{"formula": "AgC", "sg": "P-6m2", "xc": "DD-RSH-CAM with spin-orbit coupling", "calculated band gap [eV]": 2.3}
{"formula": "Na4Al3Ge3O12Br", "sg": "P-43n", "xc": "an optimally tuned hybrid with spin-orbit coupling", "calculated band gap [eV]": 8.2}
{"formula": "ScOF", "sg": "Cmcm", "xc": "HSE06", "calculated band gap [eV]": 6.5}
{"formula": "BaBe2N2", "sg": "I4/mcm", "xc": "HSE06", "calculated band gap [eV]": 2.3}
{"formula": "VOBr", "sg": "Pmmn", "xc": "HSE06", "calculated band gap [eV]": 2.8}
{"formula": "CsMgAlF6", "sg": "Imma", "xc": "r2SCAN0", "calculated band gap [eV]": 10.8}
{"formula": "Mg2SnS4", "sg": "I-42m", "xc": "DD-RSH-CAM with spin-orbit coupling", "calculated band gap [eV]": 4.5, "experiment": "Mg2SnS4 (orthorhombic, Pnma): band gap 2.05 eV (approximate)"}
{"formula": "PrBi2O4Br", "sg": "P4/mmm", "xc": "HSE06", "remark": "4f levels left out", "calculated band gap [eV]": 2.0}
{"formula": "BaZnGa", "sg": "P6/mmm", "xc": "r2SCAN", "calculated band gap [eV]": 0.0}
{"formula": "MnBrCl", "sg": "Pmn21", "xc": "r2SCAN+U+rVV10", "calculated band gap [eV]": 3.6}
{"formula": "InAlN2", "sg": "Pna21", "xc": "HSE06", "calculated band gap [eV]": 2.8, "experiment": "Al0.5In0.5N (alloy, wurtzite, P63mc): optical gap 2.56 eV (film, sputtered on sapphire, degenerate n-type 10^20-10^21 cm-3, Burstein-Moss shifted)"}
{"formula": "ordered Sr0.5Ca0.5Ru2As2", "sg": "P4/mmm", "xc": "r2SCAN", "calculated band gap [eV]": 0.0}
{"formula": "MgAgAs-type ErNiSb", "xc": "HSE06", "remark": "4f levels left out", "calculated band gap [eV]": 0.4}
{"formula": "RhPb2", "sg": "Cmce", "xc": "r2SCAN", "calculated band gap [eV]": 0.0, "experiment": "RhPb2 (C16, I4/mcm): band gap 0 eV (a metal, no gap)"}
{"formula": "CuSiB6", "sg": "C2/m", "xc": "HSE06", "calculated band gap [eV]": 0.6}
{"formula": "CaSc2O4", "sg": "Cmcm", "xc": "HSE06", "calculated band gap [eV]": 4.5}
{"formula": "CuVO2", "sg": "R-3m", "xc": "r2SCAN", "calculated band gap [eV]": 0.3}
{"formula": "Mg2P2O7·2H2O", "sg": "Imm2", "xc": "HSE06", "calculated band gap [eV]": 7.4}
{"formula": "Ba2ZnS3", "sg": "C2/m", "xc": "HSE06", "calculated band gap [eV]": 2.8, "experiment": "Ba2ZnS3 (Pnma): band gap 3.18 eV (powder, optical absorption spectrum)"}
{"formula": "Tl2AgGaF6", "sg": "Fm-3m", "xc": "HSE06", "calculated band gap [eV]": 4.7}
{"formula": "LiYb2Pb", "sg": "Fm-3m", "xc": "r2SCAN", "calculated band gap [eV]": 0.0}
{"formula": "Cs5Ag2F8", "sg": "Immm", "xc": "PBE", "calculated band gap [eV]": 0.8}
{"formula": "RbAlF4", "sg": "P4/mbm", "xc": "DD-r2SCANH with spin-orbit coupling", "calculated band gap [eV]": 13.6}
{"formula": "Cs2TcI4Cl2", "sg": "I4/mmm", "xc": "r2SCAN+rVV10", "calculated band gap [eV]": 1.1}
{"formula": "LiYbF4", "sg": "I41/a", "xc": "HSE06", "calculated band gap [eV]": 6.7}
{"formula": "Tl2Cd2Te3", "sg": "Pnma", "xc": "r2SCAN", "calculated band gap [eV]": 0.8}
{"formula": "BeCr3O6", "sg": "Pmn21", "xc": "HSE06", "calculated band gap [eV]": 1.8}
{"formula": "ordered SO3I2Cl2", "sg": "P-1", "xc": "HSE06", "calculated band gap [eV]": 2.8}
{"formula": "YMgBC2", "sg": "C2/m", "case": "spin-unpolarized", "xc": "r2SCAN", "calculated band gap [eV]": 0.7}
{"formula": "K2NiBr6", "sg": "Fm-3m", "xc": "r2SCAN+rVV10", "calculated band gap [eV]": 0.0}
{"formula": "BaAg2SnS4", "sg": "I222", "xc": "HSE06", "calculated band gap [eV]": 1.4, "experiment": "band gap 1.77 eV (powder, UV-Vis-NIR diffuse reflectance)"}
{"formula": "FeS", "sg": "I-4m2", "xc": "r2SCAN+rVV10", "calculated band gap [eV]": 0.3, "experiment": "FeS (hexagonal troilite, P-62c): band gap 0.04 eV"}